DFT results

We ran GGA-PBEsol on GdCuSn (P63mc) (under uniaxial strain of +2% in the [1-100] direction) and found that its largest spin moment on one atom is 7.177 μB. Measurements on unstrained GdCuSn (P63mc) find an ordered moment of 6 μB (polycrystal, for Gd, 4 K, neutron powder diffraction).

We ran PBE+U on Rb2CrW3O12 (C2/m) and found that its largest spin moment on one atom is 2.060 μB.

When FeTe (Cmme) (+2.4% biaxial strain parallel to (001)) is calculated with r2SCAN+rVV10, the largest spin moment on one atom is 2.820 μB. Measurements on unstrained FeTe (P4/nmm) find an ordered moment of 2.3 μB (for Fe, approximate).

When CuFeNi4O8 (F-43m) is calculated with r2SCAN meta-GGA, the largest spin moment on one atom is 3.890 μB.

We ran vdW-DF-cx on Mn4SeTe3 (Pmm2) and found that its largest spin moment on one atom is 3.820 μB.

When HgMnTe2 (R3m) is calculated with GGA-PBEsol (remark: not the ground state), the largest spin moment on one atom is 4.298 μB.

We ran RPBE on Ni4TiGeO8 (F-43m) (remark: not the ground state) and found that its largest spin moment on one atom is 1.558 μB.

When MnZn (Pm-3m) is calculated with GGA-PBE (remark: not the ground state), the largest spin moment on one atom is 2.995 μB. When Mn0.50Zn0.50 (alloy, β1, CsCl type, Pm-3m) is measured, the ordered moment is 3.4 μB (for Mn, canted, total Mn moment, neutron diffraction).

We ran r2SCAN meta-GGA on Ni3SO6 (R3) (remark: not the ground state) and found that its largest spin moment on one atom is 1.637 μB.

When CeLaSb2Te2 (P4mm) (under uniaxial strain of -1.5% in the [100] direction) is calculated with PBE+D3, the largest spin moment on one atom is 0.572 μB.

We ran PBE+U on Li2CdMn3O8 (R-3m) and found that its largest spin moment on one atom is 3.101 μB.

We ran PBE+U on Ca4Cr6CoO16 (I-4m2) and found that its largest spin moment on one atom is 3.520 μB.

We ran DFT-LDA on Li4Mn3NiO8 (R-3m) (remark: not the ground state) and found that its largest spin moment on one atom is 2.142 μB.

When Li2Cu2TeO6 (C2/m) is calculated with GGA-PBEsol, the largest spin moment on one atom is 0.546 μB.

We ran r2SCAN meta-GGA on LaPrCl6 (P-6) (+2.4% biaxial strain parallel to (0001)) and found that its largest spin moment on one atom is 1.856 μB.

When In2RuFeO6 (R3) (constrained to the Bi2RuFeO6 lattice) is calculated with r2SCAN meta-GGA (remark: doubtful), the largest spin moment on one atom is 3.834 μB.

We ran DFT-LDA on MnS (R-3m) (-2.4% biaxial strain parallel to (0001)) and found that its largest spin moment on one atom is 4.313 μB. In the lab, unstrained MnS (Fm-3m) shows an ordered moment of 4.54 μB (powder, for Mn, 4.2 K, neutron diffraction).

We ran LDA+U on NaKNiF4 (I4mm) (+2.4% biaxial strain parallel to (001)) and found that its largest spin moment on one atom is 1.759 μB.

When GdRh3Hg3Ge4 (P-6m2) is calculated with PBE+U, the largest spin moment on one atom is 6.930 μB.

We ran PBE+U on Mn2NiO3 (P-3m1) and found that its largest spin moment on one atom is 4.487 μB.

We ran r2SCAN meta-GGA on KTl2MnF6 (P-1) and found that its largest spin moment on one atom is 3.750 μB.

When TiCl2 (Fm-3m) is calculated with GGA-PBE, the largest spin moment on one atom is 1.636 μB.

When Cr3Mn3As2 (C2) is calculated with GGA-PBE, the largest spin moment on one atom is 2.140 μB.

We ran r2SCAN meta-GGA on Mg14CuMnO16 (P4/mmm) and found that its largest spin moment on one atom is 3.862 μB.